DFT results

In the lab, PtSn2 (Fm-3m) shows a volume of 22.19 Å³/atom (diffraction).
Task: estimate the GGA-PBEsol result for fluorite-type PtSn2 (space group Fm-3m).
Answer: volume per atom 22 Å^3/atom

Task: estimate the BEEF-vdW result for TaHfCSb (space group P63mc) (on the lattice of HfZrCSb).
Answer: average DOS within approximately ±0.2 eV of the Fermi level 0.488 states/eV per atom